SrSbS2I [P21/m], (010) surface, 7.9 Å film by HISS -> calculated band gap 2.92 eV
Hf₃Mg₅ [P4/mmm], (110) face, 4.4 Å film by MS0 -> calculated band gap 0.00 eV
BiInSe₃ [Pnma] by HSE03+SOC -> calculated band gap 1.33 eV; vs experiment: BiInSe3 (alloy, R-3m): band gap 0.85 eV (film, optical)
Fe2Co3Pd3 [P3m1], (11-20) surface, 6.6 Å film by HSE06 -> calculated band gap 0.00 eV
IrMo [P4/mmm], (110) face, 9.7 Å film by HISS+SOC -> calculated band gap 0.00 eV; vs experiment: bulk IrMo (Pmma): band gap 0 eV (a metal, no gap)
BrCoTe [C2/m] by HSE06 -> calculated band gap 1.34 eV
HfOTi₂ [Cmmm], (100) face, 9.2 Å film by r²SCAN -> calculated band gap 0.00 eV
Ta5W4Al [P4/mmm], (110) surface, 9.2 Å film by PBEsol -> calculated band gap 0.00 eV
CdHg₅Te₆ [P31m] by HSE06 -> calculated band gap 0.24 eV
AlVO₄ (aluminum vanadate) [Fd3̄m] by HSE06 (remark: doubtful: the cells may differ in a second way, such as a distortion that only some of them made, so their differences needn't come from the stated change) -> calculated band gap 4.47 eV
AgSr₂Zn [P4/mmm], (110) face, 10.9 Å film by HSE12 -> calculated band gap 0.00 eV
NTiZr [C2/m], (001) face, 19.7 Å film by HSE06 -> calculated band gap 0.00 eV
CrV [Imma], (110) face, 5.8 Å film by LDA -> calculated band gap 0.00 eV
ilmenite O₃SnTi, atomically thin sheet, 1 layer by r²SCAN+rVV10 -> calculated band gap 2.49 eV; vs experiment: bulk O3SnTi (R-3): band gap 1.82 eV (powder, diffuse reflectance)
Zr4C2O [C2/m] by HSE06 -> calculated band gap 0.00 eV
AcBi₂KLi₂ [P3̄m1], (112̄0) face, 7.3 Å film by HSE06 -> calculated band gap 0.95 eV